DFT results

crystal; space group; theory; volume [A^3/atom]; measured
Ti3Bi2; R-3m; hybrid DFT (HSE06); 20.9; -
monoclinic In1 Si1 Sr1 Zn2; C2, #5; MACE-MPA-0 (machine-learned potential); 21.9; -
cubic Fe3 Ge1; Pm3̄m, #221; DFT (r2SCAN); 12.3; Fe3 Ge1 (P63/mmc): volume 12.21 Å³/atom (diffraction)
tetragonal Ag1 Au2 Y1; I4/mmm, #139; BEEF-vdW; 21.2; -